Computed values

We ran PBEsol on Ni12In2AlGa (I4/mmm) (-2.4% biaxial strain in the (001) plane) and found that its a-axis lattice constant is 4.998 Å, its c-axis lattice parameter is 14.76 Å, its calculated density is 9.285 g/cc, its mean nearest-neighbour distance is 2.485 Å, its smallest first-neighbour distance of gallium is 2.481 Å and its first-shell Ga bond distance (max.) is 2.499 Å.

When In4Ga3AlAs8 (P-4m2) is calculated with r2SCAN0, the absorption edge at α = 10 μm⁻¹ is 2.789 eV and the imaginary part of the refractive index at 193 nm is 3.092.

We ran PET-OMat-S (machine-learned potential) on K4MgAsP (R3m) and found that its formation enthalpy is -0.4 eV/atom.

When Ir3Ge (Fm-3m) is calculated with PBEsol, the average volume per atom is 15 Å^3/atom.

We ran HSE06 on Pd5Ni7 (Cmmm) (lattice fixed to that of Co5Ni7) (remark: doubtful: the cell isn't fully relaxed) and found that its calculated band gap is 0.0 eV.

When CuNiO2 (Pmmm) is calculated with r2SCAN, the first-shell Ni bond distance (max.) is 1.884 Å.

We ran PBEsol on Zr2MnIr2CuAl2 (Fmm2) (under biaxial strain of +2.25% in the (100) plane) and found that its average volume per atom is 15 Å^3/atom.

When Ag2MnGeSe4 (I-42m) is calculated with PBEsol, the formation enthalpy is -0.2 eV/atom.

When Hf4TiBN4 (I4/m) is calculated with PBEsol, the density of states N(E) averaged over approximately E_F ± 0.2 eV is 0.285 states/eV per atom.

We ran MACE-MPA-0 (machine-learned potential) on AlAsO4 (P1) and found that its K_0 is 19 GPa. As measured, AlAsO4 (low-quartz type, P3121) has a bulk modulus of 36 GPa (single crystal, single-crystal X-ray diffraction in diamond-anvil cell).

We ran PBEsol on bridgmanite (MgSiO3) (Pnma) and found that its average volume per atom is 8 Å^3/atom. As measured, it has a volume of 8.13 Å³/atom (diffraction).

We ran PBEsol on Cu2HgSnTe4 (Ama2) and found that its average volume per atom is 29 Å^3/atom.